Computed values

formula; symmetry; system; theory; theoretical band gap [eV]; observed
Pb2ScBiO6; Fm-3m; -; HSE06; 3.58; -
AgCO3; R-3c, no. 167; -; LDA; 0.00; -
CoAg3C6N6; P-31m, no. 162; -; PBEsol; 3.09; -
SrZn5; F-43m, no. 216; in the SrAg5 lattice; HISS; 0.00; -
Ga5N3As2; C2, no. 5; -; HSE06; 1.49; -
USn; R-3m, no. 166; +2.4% uniaxial strain parallel to [0001]; LDA; 0.00; -
Zr3RuZn2; I4/mmm, no. 139; I4/mmm site ordering, fraction of unlike pairs = 56%; PBEsol; 0.00; -
ZnO2; Pa-3; -; HSE06; 4.46; ZnO2 (Pa-3): band gap 4.6 eV (nanostructure, optical absorption)